Computed values

GGA-PBEsol run on cadmium selenide (CdSe) (R3m, rhombohedral) finished: cell volume per atom = 28.1 Å³/atom; vs lab value: CdSe (P63mc): volume 28.05 Å³/atom (diffraction)
MS-B86bl run on ordered Sn0.5Ge0.5 (Pmna, orthorhombic) finished: DOS near EF (about ±0.2 eV) = 0.088 states/eV per atom
r²SCAN run on TiNbNi (Fmmm, orthorhombic) finished: bulk resistivity at room temperature = 65.8 μΩ·cm
HSE run on ordered Ga0.5Al0.5BP2 (Amm2, orthorhombic), biaxial ε∥ = -2%, (001) plane finished: cell volume per atom = 15.3 Å³/atom
r2SCAN+rVV10 run on Ca4CoCuAg2N2 (I4/mmm, tetragonal) finished: DOS near EF (about ±0.2 eV) = 0.399 states/eV per atom, spin polarization ratio near the Fermi energy = -21.72 %, maximum atom-resolved spin moment = 1.597 μ_B
MS1 run on Nb2CSb (R-3m, rhombohedral) finished: formation energy from the elements = -0.42 eV/atom
GGA-PBEsol run on lithium hydrogen selenide (LiHSe) (Cc, monoclinic), under uniaxial strain of -0.8% in the [001] direction finished: E_strained − E_unstrained = 0.088 meV atom⁻¹, uniaxial stress (tension positive) = -0.200 GPa
AM05+SOC run on Rb2AcYSe4 (P2/m) finished: calculated electronic band gap = 1.97 eV
WC run on TiCoGe (P63/mmc), on the lattice of MnCoGe finished: total magnetic moment per atom = 0.00 Bohr magnetons per atom
GGA-PBEsol run on Zr3Si5 (P-62m, hexagonal) finished: formation energy from the elements = -0.69 eV/atom
r²SCAN run on Sc3GeSe2 (Immm) finished: formation energy from the elements = -1.62 eV/atom
HSE run on Mg2ZrZn6 (P6/mmm) finished: DOS near EF (about ±0.2 eV) = 0.388 states/eV per atom
HISS+SOC run on MgIn2GeN4 (I-42m, tetragonal) finished: calculated electronic band gap = 2.67 eV
SCAN+rVV10 run on Cu2ZnSiS2Te2 (C2, monoclinic) finished: formation energy from the elements = -0.39 eV/atom
LDA run on CoNiW2P4 (P-3m1, trigonal) finished: cell volume per atom = 12.8 Å³/atom
GGA-PBEsol run on ordered AlP0.6As0.4 (Cm, monoclinic) finished: formation energy from the elements = -0.52 eV/atom
HSE run on SrMg2PAs (P3m1, trigonal) (remark: without LO-TO splitting) finished: maximum zone-center phonon frequency (no LO-TO splitting) = 301 cm⁻¹
r²SCAN run on Ga3GeCN3 (Pm, monoclinic), lattice parameters set to Ga3SiCN3 values finished: average distance from each atom to its closest neighbor = 1.905 angstrom, mean bond length between the Ge site and its 4 nearest neighbours = 1.889 angstrom
r²SCAN run on Na2CaGeCl6 (R3, rhombohedral), biaxial ε∥ = -2.25%, (0001) plane finished: cell volume per atom = 25.2 Å³/atom
r²SCAN run on ordered Rb0.75Na0.25I2 (Cm, monoclinic) (remark: without LO-TO splitting) finished: maximum zone-center phonon frequency (no LO-TO splitting) = 154 cm⁻¹
r²SCAN run on MgC2 (P42/mnm) finished: ⟨ε∞⟩ = 3.907, n∞ (orientational average) = 1.977, double refraction (ne − no) = -0.157
r²SCAN run on MnP-type nickel monosilicide, biaxial ε∥ = +4.5%, (001) plane finished: dimensionless electron–phonon coupling λel-ph = 0.245, 300 K electron mean free path = 13.16 nm
GGA-PBEsol run on MoRu3Si2 (P4/mmm, tetragonal) finished: formation energy from the elements = -0.51 eV/atom
GGA-PBEsol run on Cs2CuPbF6 (Fm-3m, cubic) (remark: without LO-TO splitting) finished: maximum zone-center phonon frequency (no LO-TO splitting) = 400 cm⁻¹